DFT results

1. monoclinic Os$_4$Cd$_3$Si$_3$ (space group C2/m, no. 12): PET-MAD-S 1.6 (machine-learned potential) Voigt–Reuss–Hill shear modulus 75.06 GPa, Young's modulus (Voigt–Reuss–Hill average) 197.6 GPa, Voigt-Reuss-Hill Poisson ratio ν$_{VRH}$ 0.316, aggregate compressional wave velocity V$_P$ 4.619 km s⁻¹, transverse acoustic velocity v$_T$ in polycrystalline form 2.394 km s⁻¹, Debye temperature derived from elastic moduli 323.5 K
2. orthorhombic ScVGe$_4$ (space group F222, no. 22), (110) slab, d$_{slab}$ = 6.5 Å: PBEsol work function Φ 4.2 eV
3. Al4SbAs2P (space group P-42m): PBE+SOC reciprocal of the direction-averaged inverse hole effective mass 0.219 m_0
4. cubic Sr3AsBr3 (space group Pm-3m): PBEsol static dielectric constant ε$_0$ 11
5. RhSi, slab model of the (010) surface, ca. 9 Å thick, outermost rhodium exchanged for nickel: PBE work function Φ 4.5 eV
6. orthorhombic AlTaO$_4$ (space group Cmmm, no. 65), W on the Ta site, site fraction 1/4: r²SCAN (remark: doubtful: it includes the strain energy of another functional's geometry) substitution energy E$_{sub}$ 3.2 eV
7. rhombohedral YCl (space group R-3m, no. 166): r2SCAN+rVV10 density of states within about 0.2 eV of the Fermi energy 1.804 states/eV per atom, Fermi velocity averaged over the Fermi surface 0.922 10⁵ m/s
8. rhombohedral ordered Mg$_{0.8}$Zn$_{0.2}$O (space group R-3m, no. 166), neutral Mg monovacancy (site 1 of 2), cell size N$_{atoms}$ = 40: r²SCAN total spin magnetic moment of the cell 2.005 Bohr magnetons, largest single-site spin moment (m$_{max}$) 0.283 Bohr magnetons
9. LiNbO3-type LiTaO$_3$, (11-20) slab, d$_{slab}$ = 7.7 Å: RPBE EA 3.9 eV
10. fluorite-type CoSi$_2$: PBEsol density of states within about 0.2 eV of the Fermi energy 0.350 states/eV per atom, Fermi velocity averaged over the Fermi surface 7.368 10⁵ m/s
11. In3GaP4 (space group Cm), (010) surface, 10.2 Å film: r²SCAN calculated E$_g$ 1.8 eV [measured: In0.75Ga0.25P (P63mc): band gap = 1.6 eV (nanostructure, 10 K, photoluminescence assigned to band-to-band emission)]
12. tetragonal CrTiN$_2$ (space group P4/mmm, no. 123), (110) slab, d$_{slab}$ = 8.3 Å: PBEsol average nearest-neighbor distance 2.015 Å, slab thickness d between the centres of the outermost atoms 6.323 Å, shortest interatomic distance d$_{min}$ 1.941 Å
13. rhombohedral LiAsF$_6$ (space group R-3, no. 148), neutral F self-interstitial, cell size N$_{atoms}$ = 32: WC total spin magnetic moment of the cell 1 Bohr magnetons, largest single-site spin moment (m$_{max}$) 0.671 Bohr magnetons
14. rhombohedral IrCo$_3$Si$_4$ (space group R3, no. 146), Pt on the Ir site, site fraction 1/4: WC (remark: doubtful: it includes the strain energy of another functional's geometry) substitution energy E$_{sub}$ 0.5 eV
15. rhombohedral ordered Si$_{0.5}$Ge$_{0.25}$Sn$_{0.25}$ (space group R3m, no. 160), (11-20) slab, hydrogen-terminated film, 8.2 Å thick: PBE ionization energy 4.6 eV
16. orthorhombic ZrO$_2$ (space group Pca2$_1$, no. 29), (100) slab, d$_{slab}$ = 13.1 Å: PBEsol EA 3.7 eV [measured: ZrO2 (phase not stated): electron affinity = 2.4 eV]
17. Hf2TeSO10 (space group Pmc21): SevenNet-l3i5 (machine-learned potential) (remark: doubtful: the cell and its end members may not have kept one structure) energy of mixing ΔE$_{mix}$ (reference states: HfSO$_5$ and HfTeO$_5$, both in space group Pnma) 31.13 meV/atom
18. orthorhombic NiSb$_2$ (space group Pnnm, no. 58), (001) slab, d$_{slab}$ = 9.7 Å: PBE surface energy σ 0.8 J m⁻²
19. rhombohedral ordered GeS$_{0.5}$Te$_{0.5}$ (space group R3m, no. 160), neutral Te-on-Ge antisite (6-fold site), cell size N$_{atoms}$ = 28: rev-vdW-DF2 average outward displacement of the defect's nearest neighbors 0.181 Å, maximum host-atom displacement 0.310 Å
20. tetragonal GeS$_2$ (space group I-42d, no. 122), (110) slab, d$_{slab}$ = 5.9 Å: PET-OMat-S (machine-learned potential) surface energy σ 0.5 J m⁻²
21. langasite-type Sr$_3$Al$_3$Si$_2$TaO$_{14}$, neutral O monovacancy (next to 1 Al and 1 Ta), cell size N$_{atoms}$ = 46: HSE06@PBE calculated energy gap between occupied and unoccupied states 3.276 eV
22. monoclinic ordered NaBiS$_{1.5}$Te$_{0.5}$ (space group Cm, no. 8), (010) slab, d$_{slab}$ = 6.3 Å: LDA calculated E$_g$^dir 0.383 eV
23. L12 CeAl$_3$: r2SCAN+SOC (remark: doubtful) density of states within about 0.2 eV of the Fermi energy 1.426 states/eV per atom, Fermi velocity averaged over the Fermi surface 1.978 10⁵ m/s
24. cubic double perovskite Sr$_2$ZnWO$_6$: PET-OMAD-S+D3(BJ) (machine-learned potential) atomic volume 12 Å³/atom [measured: volume = 12.59 Å³/atom (diffraction)]